β-tin Si (I4$_{1}$/amd) by r²SCAN -> mass per unit volume 3.063 g cm⁻³, ⟨d$_{NN}$⟩ 2.495 Å, lattice constant a 4.814 Å, c 2.628 Å, mean distance between the silicon site and the 6 closest atoms 2.539 Å; vs expt.: Si (Fd-3m): density = 2329 kg/m³ (293 K)
RhCu (Pmma) by PBE+D2 -> net magnetic moment μ 0.28 μB/atom
SnC$_{7}$ (P$\bar{4}$3m), in the GeC$_{7}$ lattice by PBE (remark: without LO-TO splitting) -> highest-frequency Γ mode without LO–TO splitting 1265 cm^-1
Cs$_{2}$SnBr$_{3}$I$_{3}$ (R3m), under biaxial strain of -1% in the (11$\bar{2}$0) plane by r²SCAN -> strain component in the direction normal to (11$\bar{2}$0) 0.689 %
InGaPAs (P3m1) by optB88-vdW -> cell volume per atom 25.5 Å³/atom
NiCuAl2 (P-6m2), on the lattice of AgCuAl2 by PBE -> ⟨d$_{NN}$⟩ 2.643 Å, mean distance between the nickel site and the 12 closest atoms 2.735 Å
Sr$_{4}$As$_{2}$O (I4/mmm), uniaxial strain ε = -1.5% along [110] by PET-OMAD-S (machine-learned potential) -> cell volume per atom 26.5 Å³/atom
perovskite YCrO$_{3}$, under biaxial strain of -1.5% in the (001) plane by PBEsol (remark: not the ground state) -> lattice constant a 5.442 Å, unit-cell edge length b 7.378 Å, c 5.275 Å, mass per unit volume 5.923 g cm⁻³, ⟨d$_{NN}$⟩ 2.011 Å, smallest first-neighbour distance of oxygen 1.943 Å; vs expt.: YCrO3 (orthorhombic perovskite, Pnma): a = 5.519, b = 7.521, c = 5.232 Å (12 K, Pnma setting, neutron powder diffraction, on the paper's own axes); unstrained YCrO3 (perovskite, Pnma): density = 5.746 g/cm³ (from unit-cell volume)
Cu$_{2}$InAlS$_{4}$ (P$\bar{3}$m1) by r²SCAN -> calculated band gap E$_{g}$ 1.46 eV
Ag$_{2}$SeBr$_{6}$ (Fm$\bar{3}$m) by HSE06@PBE -> calculated band gap E$_{g}$ 1.98 eV
ilmenite-type ZnSnO$_{3}$, under biaxial strain of +2% in the (0001) plane by PET-OMat-S (machine-learned potential) -> cell volume per atom 12.2 Å³/atom
HfTiC$_{2}$ (P4/mmm) by PBEsol -> elastic stiffness c33 552.5 GPa, elastic stiffness c44 168.9 GPa, mean Fermi velocity ⟨v$_{F}$⟩ 5.176 10⁵ m/s
In$_{4}$SiO$_{8}$ (C2/m), P = 1.5 GPa by r²SCAN -> lattice constant a 13.01 Å, unit-cell edge length b 3.170 Å, c 10.05 Å, mass per unit volume 6.183 g cm⁻³, ⟨d$_{NN}$⟩ 1.961 Å, smallest first-neighbour distance of silicon 1.692 Å
Zn$_{2}$GeSiN$_{4}$ (Pc), +2.25% (001) biaxial strain, out-of-plane dimension fixed by PBEsol -> conduction-band effective mass 0.23 m_0
Ti$_{3}$V$_{2}$N$_{5}$ (R$\bar{3}$m), P = 15 GPa by PBEsol -> cell volume per atom 8.6 Å³/atom
Pt$_{3}$PdFe$_{3}$ (R3) by PET-OMat-S (machine-learned potential) -> bulk modulus B$_{0}$ 179 GPa
In4Ga3BN8 (Pm) by HSE06@PBE -> calculated band gap E$_{g}$ 1.27 eV
PtGe (F$\bar{4}$3m) by PBEsol -> near-Fermi-level density of states (DOS, window half-width ≈ 0.2 eV) 0.440 states/eV per atom, mean Fermi velocity ⟨v$_{F}$⟩ 9.171 10⁵ m/s
Ga$_{2}$AsP (Cm) by rSCAN -> conduction-band effective mass 0.17 m_0
FeCoAl$_{2}$As$_{2}$ (R$\bar{3}$m), under biaxial strain of -1% in the (11$\bar{2}$0) plane by PBE -> c 20.89 Å, mass per unit volume 5.923 g cm⁻³, ⟨d$_{NN}$⟩ 2.404 Å, smallest first-neighbour distance of cobalt 2.385 Å, maximum first-shell Co–neighbour separation r$_{max}$ 2.413 Å, strain component in the direction normal to (11$\bar{2}$0) 0.976 %
Tl$_{2}$CdGeTe$_{4}$ (I$\bar{4}$2m), uniaxial strain ε = +1% along [001] by PET-MAD-S 1.6 (machine-learned potential) -> cell volume per atom 33.0 Å³/atom; vs expt.: unstrained Tl2CdGeTe4 (I-42m): volume = 31.08 Å³/atom (175 K, diffraction)
GaAl$_{2}$As$_{3}$ (Imm2) by PBE (remark: doubtful) -> conduction-band effective mass 0.09 m_0
Cd$_{5}$S$_{2}$Se$_{2}$Te (Imm2) by LDA -> formation energy -0.54 eV atom⁻¹
spinel Mg$_{2}$GeO$_{4}$, under biaxial strain of +2% in the (110) plane by HSE06@PBE -> calculated band gap E$_{g}$ 4.77 eV; vs expt.: Mg2GeO4 (spinel, Fd-3m): optical gap = 5.1 eV (film, spectroscopic ellipsometry)